PbGe3Si6 (Imm2) by HSE06 → calculated lowest direct band-gap energy E_dir 0.338 eV
ScAgTe2 (P3m1) by HSE06 → volume per atom 29 A^3/atom
MgCo2P2 (I4/mmm) by PBEsol → C33 316.6 GPa, C44 66.79 GPa, ν_H 0.303, v_L (polycrystal) 7.026 km s⁻¹, v_t (polycrystal) 3.735 km s⁻¹, Debye temperature (elastic) 535.9 K
ZnO (P3m1), +2.4% biaxial strain in the (0001) plane by PBEsol (remark: without LO-TO splitting) → maximum zone-center phonon frequency (no LO-TO splitting) 520 cm^-1 [experimental value: unstrained ZnO (P63mc): highest zone-centre phonon 551.7 cm⁻¹ (single crystal, 10 K, inelastic neutron scattering)]
LaYCu2Al6 (Amm2) by PBEsol → lowest ω_opt(Γ) (< 0 if imaginary) 100.8 cm^-1
Hf5CN4 (I4/m), under 6 GPa by r2SCAN → lowest ω_opt(Γ) (< 0 if imaginary) 124.5 cm^-1
AgBiW2O8 (I-4) by WC → ΔH_f -1.8 eV atom⁻¹
NiAs-type AlAs (P63/mmc), (0001)-plane biaxial strain: -2.4% by HSE06 (remark: doubtful) → strain energy E_s 11.77 meV per atom
Ba3Al4O9 (R-3m) by MACE-MPA-0+D3(BJ) (machine-learned potential) (remark: without LO-TO splitting) → maximum zone-center phonon frequency (no LO-TO splitting) 699 cm^-1
LaYO3 (R-3) by PBEsol → lowest ω_opt(Γ) (< 0 if imaginary) 123.3 cm^-1, average high-frequency dielectric constant 4.446, directionally averaged long-wavelength refractive index 2.109, linear birefringence (e-ray index minus o-ray index) -0.043
SrPd2SiSb (I4mm) by r2SCAN → ΔH_f -0.8 eV atom⁻¹
MgZnSn2As4 (Pc) by r2SCAN → ΔH_f -0.3 eV atom⁻¹